Q: What does r2SCAN give for tetragonal InGaP<sub>2</sub> (P-4m2)?
A: The electron band mass is 0.10 m_0.
As measured, InGaP2 (alloy, F-43m) has an electron mass of 0.092 m_e (film, optically detected cyclotron resonance).

Task: estimate the PBEsol result for Ga2Al2P3As (Amm2) (+1.8% shear strain between [001] and [010]) (remark: doubtful: the result may have an error that comes from the set-up or the analysis).
Answer: electron band mass 0.41 m_0

Q: What does PBEsol give for rhombohedral MgZn<sub>3</sub>O<sub>4</sub> (R3m) (uniaxial [1-100] strain of -3%, laterally clamped)?
A: The electron band mass is 0.19 m_0.

Q: What does PBE give for monoclinic zinc metagermanate (C2/c) (+2.4% axial strain in the [001] direction)?
A: The electron band mass is 0.29 m_0.